DFT results

SCAN gives BiPb3O6 (R-3, No. 148) a theoretical electronic band gap of 0.0 eV.
MACE-MPA-0+D3(BJ) (machine-learned potential) predicts that ZnBa2B2O6 (R-3m, No. 166) has a mean atomic volume of 13 Å3/atom. In the lab, ZnBa2B2O6 (Pca21) shows a volume of 15.12 Å³/atom (diffraction).
PET-OMat-S (machine-learned potential) gives Au2Sb3 (P63/mmc) (on the lattice of Au2Bi3) a C11 of -27.00 GPa, a C12 of 122.8 GPa, a C13 of 43.29 GPa, a C33 of 56.24 GPa and a C44 of 8.05 GPa.
WC gives CuPd2Fe (I4/mmm, No. 139) (udud magnetic order) a net magnetic moment μ of 0.0 μB/atom.
vdW-DF-C09 predicts that PdCoIr2Si2 (P3m1, No. 156) has a density of states within about 0.4 eV of the Fermi energy of 0.680 states/eV per atom, a spin polarization ratio near the Fermi energy of -27.31 % and a highest spin magnetic moment among all atomic sites of 1.121 μB.
r2SCAN+rVV10 gives D022-type AlNi3 a mean atomic volume of 11 Å3/atom.
DFT (PBEsol) gives AlBN2 (P-4m2) (+3% biaxial strain in the (110) plane, other dimensions held) (remark: without LO-TO splitting) a highest optical phonon frequency at Γ of 1010 cm^-1.
TM gives Fe2B (I4/mcm) a net magnetic moment μ of 1.3 μB/atom. Experiment gives it a saturation moment per atom of 1.27 μB (0 K, absolute saturation).
rSCAN gives InAu8 (I4/mmm, No. 139) a theoretical electronic band gap of 0.0 eV.
EAM (force field) gives FePd2PtNi4 (Pm) a Hill-averaged shear modulus GH of 52.54 GPa, an E_Hill of 143.0 GPa, a maximum zone-centre vibrational frequency of the computational cell of 269.1 cm^-1, an energy difference ΔE with respect to the Pmmm ordered configuration of 0.745 meV/atom, a νH of 0.361 and a polycrystalline P-wave velocity of 4.548 km/s.
optB88-vdW gives Na2O (Pnma, No. 62) a mean atomic volume of 13 Å3/atom. Measurements on Na2O (Fm-3m) find a volume of 14.25 Å³/atom (diffraction).
PET-OMat-S (machine-learned potential) predicts that BiIn2Au3Co2 (Pmm2, No. 25) (pressure: 12 GPa) has a mean atomic volume of 17 Å3/atom.
PET-OMat-S (machine-learned potential) predicts that HgSnPb3Se5 (R3m, No. 160) has a mean atomic volume of 28 Å3/atom.
hybrid DFT (HSE06) predicts that ordered Hg0.75Zn0.25S0.25Te0.75 (R3m, No. 160) has a ΔHf of -0.3 eV/atom.
r2SCAN+D3(BJ) gives TaRe2Se4Te2 (P3m1) a crystallographic density Dx of 8.801 g/cm^3, an average nearest-neighbor distance of 2.602 Å, a unit-cell parameter a of 3.494 Å, a c-axis length of 20.07 Å and an average of the 6 shortest interatomic distances from the Re site of 2.524 Å.
DFT (PBEsol) predicts that HfZrIr2Co2Tl2 (P-4m2) has a crystallographic density Dx of 14.98 g/cm^3, an average nearest-neighbor distance of 2.766 Å, a unit-cell parameter a of 4.520 Å, a c-axis length of 6.407 Å and an average of the 8 shortest interatomic distances from the Tl site of 2.770 Å.
PET-OMAD-S (machine-learned potential) gives C15 ZrCr2 (Fd-3m) (+3% biaxial strain in the (111) plane, other dimensions held) an energy difference ΔE with respect to the unstrained lattice of 26.75 meV/atom and a mean in-plane stress (negative in compression) of 9.529 GPa.
DFT (PBEsol) predicts that In3Au2Sb2 (Fmm2, No. 42) (pressure: 2 GPa) has a theoretical electronic band gap of 0.0 eV.
rev-vdW-DF2 predicts that C4H5BrAtN3 (P-1, No. 2) has a ΔHf of -0.1 eV/atom.
DFT (PBEsol) gives PtRh3Y4 (P4/mmm, No. 123) (biaxially strained by +1% in the (110) plane) a mean atomic volume of 20 Å3/atom.
DFT (r2SCAN) gives SnCd4S3Se2 (R3m) a crystallographic density Dx of 4.843 g/cm^3, an average nearest-neighbor distance of 2.605 Å, a unit-cell parameter a of 4.218 Å, a c-axis length of 54.90 Å and an average of the 4 shortest interatomic distances from the Sn site of 2.910 Å.
DFT (r2SCAN) predicts that VTiMgO4 (Cm, No. 8) (remark: not the ground state) has a ΔHf of -2.9 eV/atom.
DFT (r2SCAN) predicts that B4NP2As (P3m1, No. 156) (pressure: 2.5 GPa) has a mean atomic volume of 11 Å3/atom.
DFT (r2SCAN) predicts that SrSi2 (P4_332, No. 212) has a softest optical mode frequency at q = 0 (negative if unstable) of 66.50 cm^-1.
optPBE-vdW gives CoCa3O (Pm-3m, No. 221) (parallel spin configuration) a mean atomic volume of 21 Å3/atom.
hybrid DFT (HSE06) predicts that IrSr2O4 (P4/mmm, No. 123) (biaxially strained by -1% in the (100) plane) has a theoretical electronic band gap of 2.0 eV. In the lab, unstrained IrSr2O4 (layered perovskite, K2NiF4 type, I41/acd) shows a band gap of 0.7 eV (77 K, scanning tunnelling spectroscopy).
DFT (r2SCAN) gives AuPt4Mn5 (P4/mmm, No. 123) (remark: not the ground state) a ΔHf of -0.6 eV/atom.
hybrid DFT (HSE06) gives TiMg2O4 (Imma, No. 74) (under biaxial strain of -2.4% in the (010) plane, other dimensions fixed) a theoretical direct gap Eg,dir of 5.173 eV and a mean in-plane stress (negative in compression) of -9.484 GPa.
PET-OMAD-S (machine-learned potential) predicts that W2Fe6SiGe3 (I4mm) (-2.4% biaxial strain in the (001) plane) has a mean atomic volume of 11 Å3/atom.
rVV10 predicts that C17H10N5O8Se4 (P-1, No. 2) (with the lattice vectors of C17H10N5O8S4) has an incompressibility of 19 GPa.
MACE-MPA-0 (machine-learned potential) predicts that CuRu5Ni4 (P4/mmm, No. 123) has a Hill-averaged shear modulus GH of 100.0 GPa, an E_Hill of 264.3 GPa, a C11 of 366.3 GPa, a C12 of 193.5 GPa, a C13 of 201.0 GPa and a C33 of 302.9 GPa.
LAK gives Al3Zr2 (Fdd2, No. 43) a density of states within about 0.2 eV of the Fermi energy of 0.509 states/eV per atom.